crystal	space group	case	expt.	method	remark	result
orthorhombic ZnSnN₂	Pna2₁	neutral missing Zn atom, Zn-rich limit	-	DFT-r2SCAN	-	E_f 5.32 eV
Fe6Zn2C	Fm-3m	-	-	DFT-r2SCAN	-	magnetic moment per atom 1.66 μB per atom
Zn7Ta8MoO28	P1	-	-	DFT-HSE06	-	theoretical E_gap 1.45 eV
Fe₂Co₂₁B₆ (iron cobalt boride)	Fm3̄m	(111) face	-	the study of adsorption in BEEF-vdW (on RPBE's structures)	-	BEEF-vdW error estimate for E_ads(O) 0.21 eV
Ca2GeO4	Pnma	interstitial Be	-	r²SCAN, against HSE06's band edges	-	donor level below the CBM 2.01 eV; deepest defect transition level, from the nearer of the VBM and CBM 2.01 eV
TiSe (titanium selenide)	P6₃/mmc	-	TiSe (phase not stated): formation enthalpy = -222 kJ/mol (298.15 K, provisional value, uncertainty 42 kJ/mol, phase homogeneity range uncertain, calorimetry)	DFT-PBEsol	-	enthalpy of formation -1.20 eV atom⁻¹
Nb-Re compound NbRe	Cmmm	isolated Fe solute atom	-	DFT-r2SCAN	-	ΔH_sol(Fe) 0.54 eV; solution energy of Fe referenced to its chemical potential at saturation 0.54 eV; misfit volume of Fe -1.7 Å³
MgMnO₃ (magnesium manganese oxide)	R3̄	-	-	r²SCAN+rVV10	-	modulus of rigidity 103 GPa; elastic modulus 262 GPa
Zn₈Ga₁₅WO₃₂ (zinc gallium tungsten oxide)	R3̄m	-	-	DFT-PBEsol	the magnetic order is undecided	magnetic moment per atom 0.05 μB per atom
BaAuAs (barium gold arsenide)	P6₃/mmc	-	-	DFT-r2SCAN	-	volume 27.6 Å³/atom
Y-Ag compound Y₂Ag₃	I4/mmm	-	-	DFT-r2SCAN	-	B_0 77 GPa
Ca2MnTaO6	P21/m	-	-	a search for hops corrected in HSE06 (with a learned potential, which alone relaxed some or all structures)	-	HSE06-calculated migration energy E_m for 3D diffusion of H_i 1.216 eV
Ru	Fm3̄m	-	Ru (P63/mmc): volume = 13.55 Å³/atom (diffraction)	DFT-r2SCAN	-	volume 13.6 Å³/atom
Mg₂CdZnS₄ (magnesium cadmium zinc sulfide)	I4̄2m	-	-	DFT-HSE06	-	theoretical smallest direct gap 3.47 eV; theoretical band-gap energy (incl. SOC) 3.45 eV
PbTiO₄ (lead titanium oxide)	I4₁md	(100) face	-	DFT-r2SCAN	-	ΔE_ads(NH₃) at a metal/metalloid cation site -1.42 eV
α-AgGaO₂	-	(011̄2) face	-	DFT-r2SCAN	-	ionization potential 5.49 eV
Tl₂MgSnS₄ (thallium magnesium tin sulfide)	I4̄2m	-	-	DFT-r2SCAN	-	ρ 5.50 g/cm³; formation energy with respect to competing phases 26 meV atom⁻¹; energy of cohesion 3.38 eV atom⁻¹
AgInAl₄Se₈ (silver indium aluminum selenide)	C2	(021) face	-	DFT-r2SCAN	-	surface energy γ 0.51 J/m^2
ThPd2Si2	I4/mmm	(114) surface	-	DFT-r2SCAN	-	surface energy γ 1.59 J/m^2
dolomite-type SrMg(CO₃)₂	-	-	-	DD-r²SCANH with spin-orbit coupling	-	E_g^dir − E_g (DD-r2SCANH) 0.20 eV
Y-Pd-In compound Y₃Pd₂In₃	P6̄2m	-	-	DFT-r2SCAN	-	B_0 80 GPa
MgCd₂ZnSe₄ (magnesium cadmium zinc selenide)	I4̄	-	-	r²SCAN+rVV10	-	modulus of rigidity 18 GPa; elastic modulus 49 GPa
Zn₂GeSiP₄	I4̄	start: r²SCAN	-	G₀W₀@r²SCAN	-	minimum direct band gap E_g (G0W0 on r2SCAN) 2.17 eV; energy difference between the lowest direct and fundamental quasiparticle gaps (G₀W₀, r²SCAN starting point) 0.11 eV
Cu₂₃PdO₂₄ (copper palladium oxide)	P1̄	-	-	r²SCAN+U	-	enthalpy of formation -0.81 eV atom⁻¹
Hg₃TeS₂	Imm2	(110) face	-	r²SCAN+rVV10	perhaps lowered by a distortion	surface energy γ 0.32 J/m^2
FeB-type ZrGe	-	-	-	r²SCAN+rVV10	-	modulus of rigidity 78 GPa; elastic modulus 196 GPa
Na15Pb4	I-43d	-	-	DFT-r2SCAN	the magnetic order is undecided	magnetic moment per atom 0.04 μB per atom
La-Rh-Bi compound LaRhBi₂	P4/nmm	-	-	r²SCAN+rVV10	-	B_0 70 GPa
CaBiSe₂F	P4/nmm	interstitial H	-	r²SCAN+rVV10, against HSE06's band edges	-	formation energy of interstitial H⁺ with the Fermi level at the valence band maximum 0.39 eV
CsCuSe (cesium copper selenide)	Pmma	-	-	DFT-r2SCAN	-	largest principal effective mass of holes 8.12 m0; energy separation to the next band at the valence band maximum 0.04 eV; smallest energy separation to the next band among states near the valence band maximum 0.00 eV; abs(E_v↑ − E_v↓) 0.00 eV
Y₃BiRu₄O₁₄ (yttrium bismuth ruthenium oxide)	R3̄m	-	-	DFT-r2SCAN	-	theoretical smallest direct gap 0.36 eV
Sr₂SiS₄	P2₁/m	-	density = 3.18 g/cm³ (monoclinic, direct density measurement)	r²SCAN+rVV10	-	ρ 3.26 g/cm³; energy of cohesion 4.84 eV atom⁻¹